DFT results

crystal	space group	case	functional	result	lab value
AgGaSe2	Ama2	-	DFT-r2SCAN	lattice constant a 8.359 Å; lattice constant b 8.448 Å; lattice constant c 11.40 Å; density 5.538 g/cm³; mean distance to the nearest neighbour 2.447 Å	AgGaSe2 (chalcopyrite, I-42d): density = 5.84 g/cm³ (X-ray)
V2CoNiSi2	P-4m2	-0.5% biaxial strain in the (001) plane	DFT-PBEsol	lattice constant a 3.798 Å; lattice constant c 5.425 Å; density 5.850 g/cm³; mean distance to the nearest neighbour 2.316 Å; shortest distance from Co to its first shell of neighbours 2.307 Å; longest distance from Co to its first shell of neighbours 2.342 Å	-
ordered Al₀.₇₅Ga₀.₂₅PS₃Se	P1, #1	-0.5% biaxial strain parallel to (001)	DFT-r2SCAN	lattice constant a 7.987 Å; lattice constant b 8.804 Å; lattice constant c 9.937 Å; density 2.859 g/cm³; mean distance to the nearest neighbour 2.114 Å; shortest distance from Al to its first shell of neighbours 2.271 Å	-
CoGe₂Hf₂NiSi₂	Pm, #6	Pm-ordered, unlike-pair fraction 75%	DFT-r2SCAN	lattice constant a 5.535 Å; lattice constant b 3.784 Å; lattice constant c 6.233 Å; density 9.516 g/cm³; mean distance to the nearest neighbour 2.423 Å	-
MoTaV	Imma, #74	-	DFT-r2SCAN	lattice constant a 5.133 Å; lattice constant b 5.142 Å; lattice constant c 7.237 Å; density 11.40 g/cm³; mean distance to the nearest neighbour 2.709 Å; shortest distance from Mo to its first shell of neighbours 2.564 Å	-
ordered HfTaS₂.₅Se₁.₅	P3m1, #156	external pressure of 3 GPa	r²SCAN+D3(BJ)	lattice constant a 3.501 Å; lattice constant c 23.04 Å; density 7.576 g/cm³; mean distance to the nearest neighbour 2.516 Å	-
LiLu₂NbO₆	P2₁/c, #14	-0.8% biaxial strain parallel to (010)	DFT-HSE06	lattice constant a 5.213 Å; lattice constant b 5.531 Å; lattice constant c 9.359 Å; density 7.837 g/cm³; mean distance to the nearest neighbour 2.019 Å; shortest distance from Lu to its first shell of neighbours 2.167 Å	-
RuCu3Ga5	I-4m2	at 20 GPa	DFT-r2SCAN	lattice constant a 3.763 Å; lattice constant c 17.33 Å; density 8.668 g/cm³; mean distance to the nearest neighbour 2.331 Å; shortest distance from Ga to its first shell of neighbours 2.300 Å; longest distance from Ga to its first shell of neighbours 2.967 Å	-
Au₃In₂	P3̄m1, #164	-	DFT-r2SCAN	lattice constant a 4.621 Å; lattice constant c 5.738 Å; density 12.84 g/cm³; mean distance to the nearest neighbour 2.793 Å; shortest distance from Au to its first shell of neighbours 2.770 Å; longest distance from Au to its first shell of neighbours 2.954 Å	a = 4.537, c = 5.659 Å (X-ray diffraction)
Eu2Zn6Ge3	P-62m	-	PBE+U	lattice constant a 7.752 Å; lattice constant c 4.257 Å	-
Cu₂Sb₂Th	P3̄m1, #164	+2.25% biaxial strain parallel to (0001)	DFT-r2SCAN	lattice constant a 4.520 Å; lattice constant c 6.863 Å; density 8.242 g/cm³; mean distance to the nearest neighbour 2.745 Å; shortest distance from Th to its first shell of neighbours 3.225 Å; longest distance from Th to its first shell of neighbours 3.400 Å	-
AgF₄Pt	C2/m, #12	-	DFT-PBEsol	lattice constant a 7.169 Å; density 6.938 g/cm³; mean distance to the nearest neighbour 2.008 Å; β of the conventional cell 97.76 °	-
C₄H₄Br₂HgN₂	C2/c, #15	-	r²SCAN+D3(BJ)	lattice constant a 10.38 Å; lattice constant b 13.22 Å; lattice constant c 7.331 Å; density 3.966 g/cm³; mean distance to the nearest neighbour 1.483 Å; β of the conventional cell 132.8 °	a = 10.178, b = 13.653, c = 7.438 Å (single crystal, single-crystal X-ray diffraction, on the paper's own axes)
ordered In₃P₀.₅Sb₁.₅Bi	Cm, #8	uniaxial [001] strain of +2%	DFT-r2SCAN	lattice constant a 23.99 Å; lattice constant b 4.573 Å; lattice constant c 8.124 Å; density 5.970 g/cm³; mean distance to the nearest neighbour 2.768 Å; shortest distance from Sb to its first shell of neighbours 2.811 Å	-
CaGe₂NiSn	I4mm, #107	-	DFT-PBEsol	lattice constant a 4.399 Å; lattice constant c 10.17 Å; density 6.121 g/cm³; mean distance to the nearest neighbour 2.553 Å	-
CoGePt₃Si₃	Pm, #6	-2.4% biaxial strain parallel to (010)	DFT-r2SCAN	lattice constant a 5.290 Å; lattice constant b 3.657 Å; lattice constant c 5.867 Å; density 11.72 g/cm³; mean distance to the nearest neighbour 2.348 Å; shortest distance from Co to its first shell of neighbours 2.315 Å	-
CV₂	P3̄m1, #164	-	DFT-r2SCAN	lattice constant a 2.880 Å; lattice constant c 4.504 Å; density 5.847 g/cm³; mean distance to the nearest neighbour 2.021 Å	a = 2.9, c = 4.587 Å (Mo2C type), density = 5.75 g/cm³ (Mo2C type, x-ray)
BaIrO₂	Cmcm, #63	+2% biaxial strain parallel to (010)	DFT-r2SCAN	lattice constant a 5.800 Å; lattice constant b 9.285 Å; lattice constant c 5.258 Å; density 8.481 g/cm³; mean distance to the nearest neighbour 2.206 Å; shortest distance from O to its first shell of neighbours 2.034 Å	-
RuCoNiSi6	Imm2	-	DFT-r2SCAN	lattice constant a 3.777 Å; lattice constant b 5.557 Å; lattice constant c 11.48 Å; density 5.338 g/cm³; mean distance to the nearest neighbour 2.319 Å; shortest distance from Si to its first shell of neighbours 2.300 Å	-
Ga₂STe₂	Imm2, #44	+0.75% biaxial strain parallel to (100)	DFT-HSE06	lattice constant a 4.134 Å; lattice constant b 12.09 Å; lattice constant c 5.961 Å; density 4.758 g/cm³; mean distance to the nearest neighbour 2.399 Å; strain normal to the (100) plane -0.133 %	-
CdLa₂O₆Pt	R3̄, #148	-	DFT-HSE06	lattice constant a 5.912 Å; lattice constant c 13.62 Å; density 8.235 g/cm³; mean distance to the nearest neighbour 2.107 Å; shortest distance from La to its first shell of neighbours 2.359 Å; longest distance from La to its first shell of neighbours 2.635 Å	-
PSc	P6₃/mmc, #194	starting from the NiAs-type structure	DFT-r2SCAN	lattice constant a 3.736 Å; lattice constant c 6.448 Å; density 3.236 g/cm³; mean distance to the nearest neighbour 2.693 Å; shortest distance from Sc to another atom 2.693 Å	PSc (Fm-3m): density = 3.28 g/cm³ (X-ray)
A15 Mo₃Si	-	-	DFT-r2SCAN	lattice constant a 4.890 Å; density 8.973 g/cm³; mean distance to the nearest neighbour 2.517 Å; shortest distance from Si to its first shell of neighbours 2.734 Å; longest distance from Si to its first shell of neighbours 2.734 Å	a = 4.89 Å (cubic), density = 8.97 g/cm³ (A15, X-ray)
orthorhombic-I ZrO2	Pbca	-	DFT-r2SCAN	lattice constant a 5.101 Å; lattice constant b 10.10 Å; lattice constant c 5.273 Å; density 6.027 g/cm³; mean distance to the nearest neighbour 2.088 Å; shortest distance from Zr to its first shell of neighbours 2.053 Å	a = 10.086, b = 5.261, c = 5.091 Å (powder, time-of-flight neutron diffraction, on the paper's own axes); ZrO2 (phase not stated): density = 6.1 g/cm³ (structural zirconia ceramic)